Calculated properties

Al2AsP (space group P-4m2) by DFT (PBE) => θ_D^el 449.6 K
Pt4GeSi3 (space group Pm) by PW91 => enthalpy of formation -0.6 eV atom⁻¹
HfNbGe4 (space group F222), (001) biaxial strain, ε_∥ = +3%, ε_⊥ = 0 by PBE+rVV10L => density of states N(E) averaged over approximately E_F ± 0.2 eV 0.340 states/eV per atom
Li3Cd (space group Fm-3m) by PBE+SOC => density of states N(E) averaged over approximately E_F ± 0.2 eV 0.457 states/eV per atom, ⟨v_F⟩ 7.657 10⁵ m/s
InGaY2N4 (space group Pm) by MACE-MPA-0 (machine-learned potential) => volume 16 Å3/atom
HfTiN2 (space group C2) by PET-MAD-S 1.6 (machine-learned potential) => polycrystalline shear modulus in the Voigt-Reuss-Hill approximation 137.7 GPa, E_VRH 345.1 GPa, Hill-averaged Poisson ratio 0.253, longitudinal wave velocity of the polycrystalline aggregate 6.487 km s⁻¹, speed of sound (shear waves, polycrystal) 3.729 km s⁻¹, θ_D^el 560.1 K
ilmenite-type LiAsO3 (space group R-3), -0.8% (0001) biaxial strain by GW (G₀W₀@PBE) => theoretical E_g (direct) 6.556 eV
Ti2CSi (space group R-3m), +0.8% (0001) biaxial strain by DFT (PBEsol) => volume 13 Å3/atom
Ba4CaZr5O15 (space group Cmmm), -2% uniaxial strain parallel to [001] by DFT (PBE) => strain energy per atom 5.250 meV/atom, σ (uniaxial, tension positive) -5.811 GPa
Mg3SeTe2 (space group P3m1), -1% biaxial strain in the (0001) plane by DFT (PBEsol) => a-axis lattice constant 4.387 Å, unit-cell edge length c 10.97 Å, density 3.696 g/cc, mean nearest-neighbour distance 2.668 Å, minimum first-shell coordination distance d_min of Mg 2.569 Å, longest center-to-vertex distance in the Mg coordination polyhedron 2.782 Å
SnPb2SeTe2 (space group P-3m1), +1.2% uniaxial strain parallel to [11-20] by r2SCAN meta-GGA => theoretical E_gap 0.5 eV
YScAl2O6 (space group Imm2) by SevenNet-l3i5 (machine-learned potential) => volume 10 Å3/atom
CoAuInBi (space group Pmn21), applied [001]–[010] shear of +3% by DFT-LDA => density of states N(E) averaged over approximately E_F ± 0.2 eV 0.630 states/eV per atom
ZnGeCSe (space group I212121), (100) biaxial strain, ε_∥ = +4.5%, ε_⊥ = 0 by SevenNet-l3i5 (machine-learned potential) => strain energy per atom 38.03 meV/atom, mean in-plane normal stress in the tension-positive convention 7.125 GPa
GeBiInTe4, atomically thin sheet, +1% equibiaxial in-plane strain by DFT (PBE) (remark: doubtful) => ionization energy 5.0 eV
CuAu-I ordered GaInAs2 (space group P-4m2), +1% biaxial strain in the (001) plane, other dimensions held by DFT-LDA => strain energy per atom 2.195 meV/atom, mean in-plane normal stress in the tension-positive convention 1.384 GPa
WMo3Te8 (space group P-6m2), -3% uniaxial strain parallel to [11-20] by HSE06@PBE => theoretical E_g (direct) 1.466 eV
YVCu2Si4 (space group P4mm) by PET-MAD-S 1.6 (machine-learned potential) => enthalpy of formation -0.3 eV atom⁻¹
In4Se3S (space group P3m1) by HSE06@PBE => theoretical E_g (direct) 1.110 eV
RuCo5Cu (space group P-6m2), applied [0001]–[1-100] shear of +3.6% by DFT (PBE) => mean nearest-neighbour distance 2.459 Å, minimum first-shell coordination distance d_min of Co 2.404 Å, longest center-to-vertex distance in the Co coordination polyhedron 2.660 Å
Y3MnO6 (space group Cmc21) by PBE+U => highest spin moment of any atom 3.830 μB
simple cubic As by PBEsol+D3 (remark: doubtful) => ⟨v_F⟩ 15.90 10⁵ m/s
LaLuTaNbO8 (space group P2), -1% (010) biaxial strain by r2SCAN meta-GGA => theoretical E_g (direct) 4.162 eV
HfN (space group F-43m) by RPBE => density of states N(E) averaged over approximately E_F ± 0.2 eV 0.319 states/eV per atom, ⟨v_F⟩ 7.446 10⁵ m/s
CdMnTe2 (space group Cm), -0.75% (001) biaxial strain by mBJ => magnetic moment per atom 0.0 Bohr magnetons per atom
Ti2N2FBr, atomically thin sheet, +0.5% equibiaxial in-plane strain by HSE06 hybrid DFT (remark: doubtful) => ionization energy 7.1 eV
Sr2RuTiO6 (space group I4/m) by DFT (PBEsol) => volume 12 Å3/atom
PbGe7 (space group P3m1) by GFN1-xTB (tight binding) => elastic constant C44 21.45 GPa
zinc-blende GaN (space group F-43m) by DFT (PBE) (remark: without LO-TO splitting) => ω_max(Γ) 517 1/cm; vs measured: highest zone-centre phonon = 552 cm⁻¹
Ca2TiSnO6 (space group I4/m) by DFT (PBE) (remark: doubtful) => direction-averaged hole mass m_h (harmonic mean) 2.181 m_e
TaRuIrCo (space group Pmmm), -1.6% uniaxial strain along [100] by PET-OMat-S (machine-learned potential) => strain energy per atom 2.297 meV/atom, σ (uniaxial, tension positive) -3.243 GPa
HfTiSi2 (space group Pmc21) by DFT (PBE) => density of states N(E) averaged over approximately E_F ± 0.2 eV 0.276 states/eV per atom